{"compound": "Pb2FeNbO6", "space_group": "P4/mmm", "method": "DFT (PBE)", "remark": "doubtful", "volume [Å³/atom]": 13}
{"compound": "HgCd3S2Te2", "space_group": "P3m1", "method": "Stillinger-Weber (force field)", "remark": "without LO-TO splitting", "ω_max(Γ) [cm⁻¹]": 346}
{"compound": "spinel CdCr2S4", "space_group": "Fd-3m", "observed": "ordered moment = 3 μB (normal cubic spinel, single crystal, for Cr, 2 K, SQUID magnetometry)", "method": "r2SCAN+rVV10", "hole conductivity effective mass (directional harmonic mean) [mₑ]": 4.336, "largest local spin magnetic moment μ_spin [μ_B]": 2.791}
{"compound": "Pb2TeS", "space_group": "#123", "system": "+1.8% shear deformation between [110] and [001]", "method": "DFT (PBE)", "remark": "without LO-TO splitting", "ω_max(Γ) [cm⁻¹]": 86}
{"compound": "CrMoC2", "space_group": "#25", "method": "DFT (r2SCAN)", "DOS within ~0.2 eV of EF [states/eV per atom]": 0.263, "average Fermi velocity [10⁵ m/s]": 4.128}
{"compound": "Ge2Mo3C3Sn2", "space_group": "#156", "method": "rev-vdW-DF2", "volume [Å³/atom]": 18}
{"compound": "Pb5GeSi2", "space_group": "#8", "system": "at the lattice parameters of Sn5GeSi2", "method": "DFT (r2SCAN)", "mean distance to the closest neighbouring atom [Å]": 2.632, "average Pb-site bond length (4 nearest neighbors) [Å]": 2.713}
{"compound": "NbWMo2S8", "space_group": "#8", "system": "under 4.5 GPa pressure", "method": "PBE+D3(BJ)", "maximum first-shell bond length around molybdenum [Å]": 2.399, "ΔV/V0 [%]": -6.286}
{"compound": "MnBi2S2Te2", "system": "freestanding sheet", "method": "hybrid DFT (HSE06)", "largest local spin magnetic moment μ_spin [μ_B]": 4.487}
{"compound": "TiCo2Al", "space_group": "#123", "system": "uniaxial strain ε = -4.5% along [001]", "observed": "unstrained TiCo2Al (L2_1, Fm-3m): saturation moment per atom = 0.175 μB", "method": "DFT (r2SCAN)", "total magnetic moment per atom [μB/atom]": 0.3}
{"compound": "wurtzite ZnO", "space_group": "P63mc", "observed": "band gap = 3.3 eV (hexagonal)", "method": "DFT (LDA)", "calculated min. direct gap [eV]": 0.745}
{"compound": "TaVS2Se2", "system": "freestanding sheet, at the lattice parameters of TaNbS2Se2", "method": "hybrid DFT (HSE06)", "largest local spin magnetic moment μ_spin [μ_B]": 1.759}
{"compound": "KLaSn2O6", "space_group": "#38", "system": "at the lattice parameters of KLaTi2O6", "method": "DFT (PBEsol)", "mean distance to the closest neighbouring atom [Å]": 2.091, "average Sn-site bond length (6 nearest neighbors) [Å]": 1.959}
{"compound": "HfSiO4", "space_group": "P-3m1", "method": "DFT (LDA)", "conduction-band effective mass [mₑ]": 0.79}
{"compound": "Na2CO3", "space_group": "C2/m", "method": "DFT (PBEsol)", "remark": "doubtful", "hole conductivity effective mass (directional harmonic mean) [mₑ]": 2.984}
{"compound": "Cu3Al5", "space_group": "#6", "method": "DFT (PBE)", "shortest Al–neighbor distance in the first coordination shell [Å]": 2.565, "maximum first-shell bond length around aluminum [Å]": 2.956}
{"compound": "TaSn2S3Se3", "space_group": "P3m1", "system": "at 1.5 GPa", "method": "DFT (r2SCAN)", "DOS within ~0.2 eV of EF [states/eV per atom]": 0.221}
{"compound": "HfMo2N3", "space_group": "#8", "method": "PET-MAD-S 1.6 (machine-learned potential)", "lowest zone-centre optic mode frequency (negative when imaginary) [cm⁻¹]": 94.46}
{"compound": "TiAl3N4", "space_group": "#215", "method": "DFT (r2SCAN)", "volume [Å³/atom]": 11}
{"compound": "β1-trinickel silicide", "method": "DFT (PBE)", "average Fermi velocity [10⁵ m/s]": 1.603}
{"compound": "Ba2SrZr3O9", "space_group": "#25", "method": "rigid-ion Morse (force field)", "remark": "doubtful", "bulk elastic modulus [GPa]": 181}
{"compound": "Sr2TiPbO6", "space_group": "#123", "system": "under 7.5 GPa pressure", "method": "DFT (PBEsol)", "ΔV/V0 [%]": -4.289}
{"compound": "CaCdC2O6", "space_group": "R-3", "system": "+1.5% biaxial strain in the (10-10) plane, other dimensions held", "method": "DFT (PBEsol)", "conduction-band effective mass [mₑ]": 0.82}
{"compound": "ScAl3N4", "space_group": "#221", "system": "uniaxial strain ε = +2% along [110]", "method": "GW (G₀W₀@PBE)", "calculated min. direct gap [eV]": 3.396}
{"compound": "ZrTiSi4", "space_group": "#12", "system": "(010) biaxial strain, ε = -0.5%", "method": "DFT (LDA)", "DOS within ~0.4 eV of EF [states/eV per atom]": 0.315}
{"compound": "Fe4Ni", "space_group": "#166", "system": "under 4.5 GPa pressure", "method": "DFT (PBE)", "remark": "doubtful", "DOS within ~0.2 eV of EF [states/eV per atom]": 1.431, "spin polarization P close to the Fermi level [%]": 2.90, "largest local spin magnetic moment μ_spin [μ_B]": 2.073}
{"compound": "alpha-aluminium fluoride", "space_group": "#167", "observed": "volume = 10.90 Å³/atom (diffraction)", "method": "PET-OMat-S (machine-learned potential)", "volume [Å³/atom]": 12}
{"compound": "CaCu5", "space_group": "#191", "system": "+1.5% (0001) biaxial strain, out-of-plane dimension fixed", "method": "DFT (r2SCAN)", "DOS within ~0.2 eV of EF [states/eV per atom]": 0.394, "mean in-plane stress σ∥ (positive = tensile) [GPa]": 2.830}
{"compound": "LiYCr3O8", "space_group": "#156", "method": "DFT (r2SCAN)", "total magnetic moment per atom [μB/atom]": 0.5}
{"compound": "Sn2GeSi", "space_group": "#115", "system": "(001) biaxial strain, ε = +1%", "method": "GFN1-xTB (tight binding)", "volume [Å³/atom]": 28}
{"compound": "thortveitite-type scandium disilicate", "system": "(001) biaxial strain, ε = -1%", "method": "DFT (PBEsol)", "maximum first-shell bond length around silicon [Å]": 1.642, "ε⊥ (normal to the (001) plane) [%]": 1.025}
{"compound": "Nb3WO8", "space_group": "#12", "method": "DFT (PBEsol)", "remark": "doubtful: the average over energy may be far from the value at the Fermi level itself, and can even change the other way", "DOS within ~0.4 eV of EF [states/eV per atom]": 0.446}